DFT results

When orthorhombic Be<sub>2</sub>As<sub>2</sub>O<sub>7</sub> (space group No. 44) is calculated with r2SCAN+rVV10, the density is 3.80 g/cc, the energy relative to competing phases is 220 meV per atom and the cohesive energy (E<sub>coh</sub>) is 4.80 eV per atom.
In experiments on NbIr (P4/mmm), the density is 15.2 g/cm³ (L1_0). When L10 NbIr is calculated with r2SCAN, the density is 14.95 g/cc, the energy relative to competing phases is -5 meV per atom, the cohesive energy (E<sub>coh</sub>) is 7.37 eV per atom and the electronic density of states at the Fermi level N(E<sub>F</sub>) is 0.75 per eV per atom.
We ran r2SCAN on hexagonal CsPF<sub>6</sub> (space group No. 194) and found that its calculated band gap is 8.49 eV.
In the lab, ReO3 (Pm-3m) shows a density of 7.4 g/cm³. We ran PBE on orthorhombic ReO<sub>3</sub> (space group No. 52) and found that its density is 6.91 g/cc, its energy relative to competing phases is 187 meV per atom, its cohesive energy (E<sub>coh</sub>) is 5.79 eV per atom and its electronic density of states at the Fermi level N(E<sub>F</sub>) is 0.38 per eV per atom.
We ran r2SCAN on andradite (Ca<sub>3</sub>Fe<sub>2</sub>Si<sub>3</sub>O<sub>12</sub>) and found that its calculated smallest valence-to-conduction band separation at the same k-point is 2.02 eV.
When Li2(N3)Cl (space group P42/mmc) is calculated with PBE, the shear modulus is 6.7 GPa and the elastic modulus is 19 GPa.
We ran the filling of voids (a learned potential's choice of filling) on GdScSb (space group P4/nmm) and found that its incorporated F content x (atoms/f.u.) is 1.
When Na2W4O13 (space group Fmm2) is calculated with r2SCAN+U, the atomic volume is 12.5 A^3/atom.
Experimentally, Sn2P2O7 (phase not stated) has a density of 4.009 g/cm³ (amorphous powder). When α-Sn<sub>2</sub>P<sub>2</sub>O<sub>7</sub> (space group No. 14) is calculated with r2SCAN, the density is 4.02 g/cc, the energy relative to competing phases is 16 meV per atom and the cohesive energy (E<sub>coh</sub>) is 5.06 eV per atom.
We ran HSE06 on SrCrF4 (space group I4/mcm) and found that its calculated smallest valence-to-conduction band separation at the same k-point is 4.96 eV.
We ran r2SCAN on orthorhombic Hf<sub>2</sub>WTc<sub>3</sub> (space group No. 40) and found that its formation energy from the elements is -0.34 eV per atom.
We ran r2SCAN+U on SrCrCl4 (space group I4/mcm) and found that its atomic volume is 25.9 A^3/atom.
We ran r2SCAN on tetragonal CaTa<sub>2</sub>O<sub>6</sub> (space group No. 123) and found that its density is 6.85 g/cc, its energy relative to competing phases is 54 meV per atom and its cohesive energy (E<sub>coh</sub>) is 7.13 eV per atom.
When rhombohedral AgCuCl<sub>2</sub> (space group No. 166) is calculated with r2SCAN, the atomic volume is 24.9 A^3/atom.
We ran PBE on cubic ZrSb (space group No. 225) and found that its net magnetic moment μ is 0.00 Bohr magnetons per atom.
In experiments on TeOF2 (P21), the volume is 15.07 Å³/atom (diffraction). We ran r2SCAN+rVV10 on TeOF2 (space group Pnma) and found that its atomic volume is 13.8 A^3/atom.